Computed values

Q: What does HSE06 hybrid DFT give for Al1 Cd2 (Cmmm, no. 65) (in the Zn$_{2}$Al lattice)?
A: The lowest zone-centre optic mode frequency (negative when imaginary) is 98.98 cm-1.

Task: estimate the GGA-PBEsol result for Ag1 As1 Cu2 O4 (Pmn2$_{1}$, no. 31).
Answer: formation energy -0.66 eV per atom

Task: estimate the DD-RSH-CAM result for Al3 Rh1 S6 (R-3, no. 148) (+1.6% [0001] uniaxial strain, lateral dimensions fixed).
Answer: calculated smallest valence-to-conduction band gap at the same k-point 2.291 eV

Q: What does Stillinger-Weber (force field) give for Cd3 Se2 Te2 Zn1 (P3m1, no. 156)?
A: The modulus of rigidity (Hill average) is 24.24 GPa, the aggregate Young's modulus Y (VRH) is 62.50 GPa, the elastic modulus C$_{11}$ is 83.49 GPa, the elastic modulus C$_{12}$ is 33.80 GPa, the elastic modulus C$_{13}$ is 30.80 GPa and the elastic modulus C$_{33}$ is 87.11 GPa.

Task: estimate the MS0 result for Cu1 Mg1 O4 V1 (Cmcm, no. 63).
Answer: formation energy -2.20 eV per atom

Q: What does HISS give for Al6 Ge2 Rh1 (P-62m, no. 189)?
A: The calculated energy gap is 0.00 eV.

Q: What does r2SCAN meta-GGA give for CaCu2Si (R-3m)?
A: The calculated energy gap is 0.00 eV.

Q: What does GGA-PBEsol give for V2 W1 (Fmmm, no. 69)?
A: The calculated energy gap is 0.00 eV.

Task: estimate the revTPSS result for Ba1 F6 Ge1 (Fm-3m, no. 225).
Answer: mean atomic volume 21.2 Å³ per atom
As measured, Ba1 F6 Ge1 (R-3m) has a volume of 13.63 Å³/atom (diffraction).

Task: estimate the MACE-MPA-0 (machine-learned potential) result for Al1 As2 Ga5 P4 (P3m1, no. 156).
Answer: lowest zone-centre optic mode frequency (negative when imaginary) 24.50 cm-1

Q: What does HISS give for Ag4 S2 Se1 Sn2 Te3 (P1, no. 1)?
A: The calculated energy gap is 1.11 eV.

Task: estimate the AM05 result for Mo4 Ta1 Ti1 (P-3m1, no. 164).
Answer: average DOS within approximately ±0.2 eV of the Fermi level 0.754 states/eV per atom

Q: What does r2SCAN meta-GGA give for Ga2NSb (Pmc21) (at 6 GPa)?
A: The average DOS within approximately ±0.2 eV of the Fermi level is 0.164 states/eV per atom.

Task: estimate the GGA-PBEsol result for wolframite-type GaTaO4 (P2/c).
Answer: static ε$_{r}$ 22.5

Task: estimate the r2SCAN meta-GGA result for Ba2 O4 Si1 (I4/mmm, no. 139) (remark: doubtful: two programs disagree under PBEsol).
Answer: lowest zone-centre optic mode frequency (negative when imaginary) -264.1 cm-1

Q: What does r2SCAN+SOC give for Cu4 Hf1 Te4 (I-42m, no. 121)?
A: The calculated smallest valence-to-conduction band gap at the same k-point is 1.601 eV.

Q: What does SevenNet-0 (machine-learned potential) give for B2 Ga1 O3 S3 Sr1 (P1, no. 1) (remark: doubtful: it relaxed to a cell whose proportions differ from the given one's by over 8%)?
A: The formation energy is -1.54 eV per atom.

Task: estimate the r2SCAN meta-GGA result for Li1 Os1 Sn1 Ta1 (F-43m, no. 216).
Answer: mean atomic volume 15.8 Å³ per atom

Task: estimate the r2SCAN+D3(BJ) result for B1 C1 K1 (P6$_{3}$/mmc, no. 194).
Answer: mean atomic volume 11.4 Å³ per atom

Q: What does PET-OMAD-S (machine-learned potential) give for Mg1 Pt2 Si2 Sr1 (P-3m1, no. 164)?
A: The elastic modulus C$_{44}$ is 35.75 GPa, the Poisson's ratio (Hill) is 0.287, the longitudinal sound speed in the polycrystalline material is 4.334 km/s, the polycrystalline shear wave velocity is 2.369 km/s and the Debye temperature from elastic constants is 295.7 K.

Q: What does rev-vdW-DF2 give for 1T-SnSSe (+2% [11-20] uniaxial strain)?
A: The mean atomic volume is 24.9 Å³ per atom.

Task: estimate the GGA-PBEsol result for Mg3 Sc1 (P6$_{3}$/mmc, no. 194).
Answer: 300 K lattice-scattering resistivity in the basal plane 22.26 micro-ohm cm, phonon resistivity ρ$_{ph}$ parallel to c at T = 300 K 23.89 micro-ohm cm, e-ph coupling constant 0.322 and electron MFP at 300 K 6.029 nm

Task: estimate the PBEsol+DMFT result for As1 Mn1 Ru2 (Fm-3m, no. 225).
Answer: calculated energy gap 0.00 eV

Q: What does PET-OMat-S+D3(BJ) (machine-learned potential) give for S1 Se5 Zr3 (P3m1, no. 156) (biaxially strained by +2% in the (0001) plane, cell otherwise fixed)?
A: The total energy per atom referenced to zero strain is 7.860 meV/atom and the average in-plane stress (tensile positive) is 2.516 GPa.